{"formula": "rock-salt HgO", "sg": "Fm-3m", "xc": "LDA", "volume [Å^3/atom]": 13.7, "measured": "HgO (Imm2): volume 16.13 Å³/atom (diffraction)"}
{"formula": "In3AsSb2", "sg": "#44", "xc": "PBE+D3(BJ)", "enthalpy of formation [eV per atom]": -0.09}
{"formula": "CuPt-ordered GaAlAs2", "sg": "R3m", "xc": "PBE", "softest optical mode frequency at q = 0 (negative if unstable) [cm-1]": 72.00}
{"formula": "AlSb", "sg": "F-43m", "case": "+4.5% biaxial strain in the (111) plane", "xc": "PBEsol", "softest optical mode frequency at q = 0 (negative if unstable) [cm-1]": 281.1}